Experimentally, WMoS2Se2 (alloy, P63/mmc) has an optical gap of 1.74 eV (nanostructure, UV-Vis absorbance). At the DFT-PBEsol level, WMoS₂Se₂ in P3m1, no. 156 (under -1.5% of biaxial strain in the (0001) plane) shows a calculated maximum bandgap in the neighbourhood of the Fermi energy of 0.729 eV and a calculated highest occupied to lowest unoccupied eigenvalue gap of 0.729 eV.
At the revTPSS level, the (110) surface of BN in F-43m (6.4 Å film) (remark: doubtful: it includes the strain energy of another functional's geometry) shows a surface formation energy of 2.92 J/m2.